Task: estimate the r2SCAN result for ordered In0.25Al0.75 (Pm-3m).
Answer: total magnetic moment per atom 0.00 μB/atom

Q: What does r2SCAN give for AgMg2InS4 (Cm)?
A: The computed band gap Eg is 1.05 eV.

Task: estimate the r2SCAN result for dipotassium magnesium dicarbonate (K2Mg(CO3)2) (R-3m).
Answer: r2SCAN-BTE phonon thermal conductivity at 300 K, maximised over all directions 2.74 W/(m·K), phonon MFP at 50% of cumulative κL at 300 K from the Boltzmann transport equation with r2SCAN 4.7 nm and mean κ_lat at 300 K with no phonon–isotope scattering (r2SCAN phonon BTE) 2.30 W/(m·K)

Task: estimate the r2SCAN result for Sc5Pt9Si7 (P-6).
Answer: vF (rms) 2.66 10⁵ m/s

Q: What does r2SCAN give for YCuS2 (P3m1)?
A: The mean atomic volume is 20.2 A^3/atom.
Measurements on YCuS2 (Pnma) find a volume of 21.06 Å³/atom (diffraction).

Q: What does r2SCAN give for A15 Mo3Os (Pm-3n)?
A: The volumetric mass density is 12.94 g/cm3, the energy above the lowest-energy combination of other phases is 26 meV per atom, the cohesive energy per atom is 6.24 eV/atom and the density of states at the Fermi energy is 0.91 per eV per atom.
Measurements on it find a density of 13.1 g/cm³ (approximate).

Q: What does r2SCAN give for RhBe3 (P63/mmc)?
A: The E_f is -0.46 eV/atom.

Task: estimate the r2SCAN result for magnesium hexafluorostannate (MgSnF6) (Fm-3m).
Answer: high-frequency relative permittivity 1.88, lowest optical phonon frequency at Γ -50 cm-1 and maximum zone-center phonon frequency with LO-TO splitting 683 cm-1

Task: estimate the r2SCAN+rVV10, harmonic result for half-Heusler LiMgSb.
Answer: highest r2SCAN phonon frequency 358 cm-1, phonon ω_min (r2SCAN, negative if imaginary, else 0) 0 cm-1, r2SCAN frequency of the lowest optical mode at Γ (negative values denote imaginary frequencies) 222 cm-1, mean vibration frequency of antimony atoms with the r²SCAN meta-GGA 106 cm-1 and RMS displacement of Sb along one axis at 298 K (r2SCAN+rVV10) 0.096 Å

Q: What does HSE06 give for potassium metatitanate (K2TiO3) (Cmcm) (remark: without LO-TO splitting)?
A: The highest phonon wavenumber at q = 0 (without LO–TO splitting) is 836 cm-1.

Q: What does PBEsol give for Sc2Pt3Si2 (Pbam)?
A: The E_f is -1.25 eV/atom.

Task: estimate the r2SCAN, of the electrons alone, at long wavelengths result for zinc-blende ZnSe.
Answer: linear birefringence 0.000 and index of refraction (n) 2.528
Experimentally, ZnSe (F-43m) has a refractive index of 2.4 (at 2500 nm).